First-principles data

Within HSE06 + SOC, hole transport in LaTeCl (P4/nmm, no. 129) is found to have a Seebeck coefficient S at room temperature and doping concentration 1e+18 cm⁻³ of 454 μV K⁻¹, a Seebeck coefficient S at room temperature and doping concentration 1e+19 cm⁻³ of 268 μV K⁻¹, a Seebeck coefficient S at room temperature and doping concentration 1e+20 cm⁻³ of 120 μV K⁻¹ and a Seebeck coefficient S at room temperature and doping concentration 1e+21 cm⁻³ of 26 μV K⁻¹.
Ca(111) on Y-ended YB2(0001) (aluminium diboride structure) was studied in r2SCAN+rVV10, where its adhesion energy W_ad (capped at twice the metal's surface energy) equals 1.26 J/m2 and its equilibrium interfacial distance d_0 equals 3.35 Å.
Substitutional F on the O site in Ba6SnNb4O18 (R-3m, no. 166) (site 18h at 0.16 0.84 0.53, in the growth that favours it most) was studied in r2SCAN with HSE06 band edges (remark: further charges may be stable), where its formation energy (E_F = E_g/2) equals -0.43 eV.
Substitutional Zr on the Hf site in monoclinic HfO2 (in the growth that favours it most) was studied in r2SCAN with HSE06 band edges (remark: further charges may be stable), where its formation energy (E_F = E_g/2) equals 0.01 eV.
Hf2FeNi9 (P4/mmm, no. 123) was studied in r2SCAN + SOC, where its anisotropy constant K equals -0.054 MJ/m³ and its MCA energy equals -0.024 meV per magnetic atom.
Sr4AuN2 (Cmcm, no. 63) was studied in r2SCAN+rVV10, where its V_zz at the Au nucleus equals 14.1 ×10²¹ V/m², its asymmetry parameter η of the Au EFG tensor equals 0.80, its absolute value of the nuclear quadrupole coupling constant of gold equals 187 MHz and its highest-frequency Au NQR line equals 103 MHz.
Within DFT-r2SCAN, 193Ir Mössbauer spectroscopy of LaIr2O6 (P-31m, no. 162) is found to have a quadrupolar splitting for Ir of 0.82 mm/s, a V_zz at the Ir nucleus of 5.35 ×10²¹ V/m² and an asymmetry parameter η of the Ir EFG tensor of 0.00.
Cu3Mo2O9 (P-1, no. 2) (at 300 K) was studied in DFT-r2SCAN, where its median phonon mean free path for heat conduction equals 3.0 nm and its median lifetime of the phonons responsible for heat conduction equals 1.9 ps.
Within DFT-r2SCAN, PdAuGe2 (P21/m) is found to have a V_zz at the Au nucleus of 7.46 ×10²¹ V/m² and an asymmetry parameter η of the Au EFG tensor of 0.63.
Within DFT-r2SCAN, Ti4AuIn (Cmmm, no. 65) is found to have a V_zz at the Au nucleus of -30.3 ×10²¹ V/m², an asymmetry parameter η of the Au EFG tensor of 0.00, an absolute value of the nuclear quadrupole coupling constant of gold of 401 MHz and a highest-frequency Au NQR line of 201 MHz.
Hf5Sn3 (P6_3/mcm, no. 193) was studied in MS2, where its length of lattice vector a equals 8.346 Å and its c lattice constant equals 5.647 Å. In the lab, Hf5Sn3 (P63/mcm) shows a = 8.333, c = 5.694 Å (X-ray powder diffraction).
Within DFT-r2SCAN, Sr2PtCu3Sn4 (P-4m2) is found to have a V_zz at the Pt nucleus of 3.15 ×10²¹ V/m² and an asymmetry parameter η of the Pt EFG tensor of 0.00.
Within r2SCAN+rVV10 with HSE06 band edges, orthorhombic BiVO4 (010) on Bi4Si3O12 (100) (remark: this method missed its lab check) is found to have a valence band lineup (BiVO4 measured from Bi4Si3O12) of -0.03 eV and a conduction band lineup (BiVO4 measured from Bi4Si3O12) of -1.34 eV.
Hf2TiIn3 (Cmmm, no. 65) was studied in r2SCAN + SOC, where its anisotropy constant K equals 0.32 MJ/m³ and its MCA energy equals 0.25 meV per magnetic atom.
Within r2SCAN + SOC, V4Cr2Mn3 (P-3m1, no. 164) is found to have a Cr orbital moment for magnetization along the c axis of -0.007 Bohr magnetons and an orbital moment of Cr for a-axis magnetisation of -0.008 Bohr magnetons.
LaAu2Zn4 (Cmmm) was studied in DFT-r2SCAN, where its V_zz at the Au nucleus equals -14.4 ×10²¹ V/m² and its asymmetry parameter η of the Au EFG tensor equals 0.14.
YMgSb2 (P4/nmm, no. 129) was studied in r2SCAN+rVV10, where its Fermi-level density of states g(E_F) in the presence of SOC equals 0.24 per eV per atom.
Cu2HgSiS4 (Pmn2_1, no. 31) was studied in DFT-r2SCAN, where its V_zz at the Hg nucleus equals 7.47 ×10²¹ V/m² and its asymmetry parameter η of the Hg EFG tensor equals 0.51.
Within r2SCAN + SOC, Sr2Fe2Si2C (C2/m, no. 12) is found to have an anisotropy constant K of 0.094 MJ/m³ and a MCA energy of 0.039 meV per magnetic atom.
Substitutional Mn on the Sc site in orthorhombic perovskite YScO3 (in the growth that favours it most) was studied in r2SCAN with HSE06 band edges (remark: further charges may be stable), where its defect formation energy at the valence band maximum (q = 0) equals 0.37 eV.
Within HSE06 + SOC, AgAuAl2O4 (P-6m2) is found to have a S (undoped, 900 K) of -9 μV K⁻¹.
Within DFT-HSE06, substitutional Ni on the In site in ordered In0.25Al0.75P (P-43m, no. 215) (remark: further charges may be stable) is found to have a ZPL of the conduction-band-to-defect transition (initial charge state 0) of 1.68 eV, a lattice reorganization energy λ (e⁻ capture, initial q = 0) of 0.23 eV, an average vibrational quantum for electron capture by a centre of charge 0 of 40 meV, a PL peak position for radiative electron capture by the 0 charge state of 1.45 eV and a luminescence band width at room temperature for capture of an electron by the defect with charge 0 of 0.28 eV.
Within DFT-r2SCAN, 197Au Mössbauer spectroscopy of TiNbAuAl (Pmmm, no. 47) is found to have a quadrupolar splitting for Au of -2.61 mm/s, a V_zz at the Au nucleus of -22.0 ×10²¹ V/m² and an asymmetry parameter η of the Au EFG tensor of 0.86.
Within r2SCAN with HSE06 band edges, substitutional La on the Ba site in Ba4Ta2O9 (P6_3/m, no. 176) (site 2b at 0 0 0, in the growth that favours it most) (remark: further charges may be stable) is found to have a defect formation energy at the valence band maximum (q = +1) of -3.56 eV and a defect formation energy at the valence band maximum (q = 0) of 1.21 eV.
Within DFT-r2SCAN, 193Ir Mössbauer spectroscopy of Rh5Ir2Zn (I4/mmm, no. 139) is found to have a quadrupolar splitting for Ir of 0.02 mm/s.
189Os Mössbauer spectroscopy of Na3NiOs2O9 (P-3m1, no. 164) was studied in DFT-r2SCAN, where its e²qQ for Os equals -1.27 mm/s, its V_zz at the Os nucleus equals -1.78 ×10²¹ V/m² and its asymmetry parameter η of the Os EFG tensor equals 0.06.
Na5AuAs2 (R-3m, no. 166) was studied in r2SCAN shifted to the HSE06 gap, where its direct optical absorption coefficient α at λ = 589 nm equals 18 per μm.
ordered Zr0.5Ti0.5Au2 (P4/mmm, no. 123) was studied in DFT-r2SCAN, where its V_zz at the Zr nucleus equals 0.24 ×10²¹ V/m² and its absolute value of the nuclear quadrupole coupling constant of zirconium equals 1.01 MHz.
VCo2Pt8 (C2/m, no. 12) was studied in r2SCAN + SOC, where its local orbital moment on V with [0.46 0 1] as the spin quantisation axis equals 0.082 Bohr magnetons, its local orbital moment on Co with [0.46 0 1] as the spin quantisation axis equals 0.069 Bohr magnetons and its Co orbital magnetic moment (spin quantization axis along b) equals 0.059 Bohr magnetons.
Sc5Pt (C2/m, no. 12) was studied in DFT-r2SCAN, where its V_zz at the Pt nucleus equals -16.2 ×10²¹ V/m² and its asymmetry parameter η of the Pt EFG tensor equals 0.54.
193Ir Mössbauer spectroscopy of IrAg2Ga8 (C2/m, no. 12) was studied in DFT-r2SCAN, where its quadrupolar splitting for Ir equals -1.51 mm/s, its V_zz at the Ir nucleus equals -9.61 ×10²¹ V/m² and its asymmetry parameter η of the Ir EFG tensor equals 0.31.
Within r2SCAN+U+rVV10, TlMnGeCl6 (P312, no. 149) is found to have a net magnetization of 0.0 μB/atom.